Calculated properties

According to DFT-r2SCAN, ordered Co$_2$WSi$_{0.5}$Ge$_{1.5}$ in Amm2 has a V/N of 13.0 Å³ per atom. According to DFT (LDA), Vac$_\text{Mo}^{×}$ (site 1 of 4) in TaMo$_{15}$ in Pm-3m (32 atoms/cell) has an electronic DOS in a window of about ±0.4 eV centered on the Fermi energy of 0.654 states/eV per atom. According to PBEsol+DMFT, Sb$_\text{Sn}$ (site 2 of 4) in ZrMn$_6$AlSn$_5$ in P-6m2 (20% Sb doping) has a maximum dynamically screened moment of a d shell in the paramagnetic state of 2.182 μB and a largest instantaneous d-electron local moment of 2.769 μB. At the MACE-MPA-0+D3(BJ) (machine-learned potential) level, RbScTe$_2$ in P6$_3$/mmc shows a polycrystalline shear modulus in the Voigt-Reuss-Hill approximation of 20.26 GPa, a VRH-averaged elastic modulus E of 50.50 GPa, a stiffness matrix element C11 of 57.07 GPa, a stiffness matrix element C12 of 19.79 GPa, a stiffness matrix element C13 of 20.21 GPa and a stiffness matrix element C33 of 64.61 GPa. According to DFT-HSE06, the (101) surface of Ag2HgI4 in I-42m (5.7 Å film) has a calculated band gap of 3.01 eV. Experimentally, Ag2HgI4 (I-4) has a band gap of 2.45 eV (nanostructure, diffuse reflectance). At the HISS level, the (100) surface of TiCu4 in Pnma (6.7 Å film) shows an electronic DOS in a window of about ±0.4 eV centered on the Fermi energy of 0.362 states/eV per atom. At the r2SCAN+D3(BJ)+SOC level, C$_\text{S}$ (site 3 of 4) in 6R-tantalum(IV) sulfide (substituted fraction x = 1/16) shows an electronic DOS in a window of about ±0.4 eV centered on the Fermi energy of 0.399 states/eV per atom. At the DFT-r2SCAN level, Ga$_\text{Ge}$ in A15 Cr$_3$Ge (12.5% Ga doping) shows a lattice constant a of 4.547 angstrom, an average distance from the dopant site to its 12 nearest neighbors of 2.544 angstrom and a volume change per atom of 0.056 %. At the rev-vdW-DF2 level, tin(II) selenide in Cc shows a V/N of 27.1 Å³ per atom. Experiment gives SnSe (Fm-3m) a volume of 27.27 Å³/atom (diffraction). According to DFT (LDA), a (10-10)-oriented Pb$_3$CdS$_2$Se$_2$ surface in R-3m (3.6-Å-thick slab) (remark: doubtful: it includes the strain energy of another functional's geometry) has a surface energy σ of 0.54 J/m^2. According to DFT-r2SCAN, CoNi5 in P4/mmm has a V/N of 10.5 Å³ per atom. At the OFR2 level, As$_\text{Ir}$ in pyrite iridium dioxide (substituted fraction x = 1/16) (remark: doubtful: it includes the strain energy of another functional's geometry) shows a ΔE$_{sub}$ of 0.06 eV. According to DFT-HSE06, In$_3$Ga$_6$As$_8$Te in R3m (widely separated impurity pair) (remark: doubtful: it includes the strain energy of another functional's geometry) has a pair binding energy (negative = bound) of 0.076 eV. According to rigid-ion Morse (force field), ordered Sn$_{0.5}$Ge$_{0.25}$Si$_{0.25}$O$_2$ in Imm2 has a V/N of 10.4 Å³ per atom. According to DFT-r2SCAN, Hg$_\text{In}$ (site 2 of 2) in ordered In$_{0.75}$Al$_{0.25}$Sb in I-42m (substituted fraction x = 1/12) has a ΔE$_{sub}$ of 1.04 eV. At the DFT-r2SCAN level, Ti$_6$CuRhPt$_4$ in I4/mmm shows a theoretical density of 11.42 g/cm3, a mean NN distance of 2.727 angstrom, a lattice constant a of 3.970 angstrom, a lattice constant c of 22.77 angstrom, a mean Rh–neighbor distance (12 nearest neighbors) of 2.732 angstrom and a mean Cu–neighbor distance (12 nearest neighbors) of 2.732 angstrom.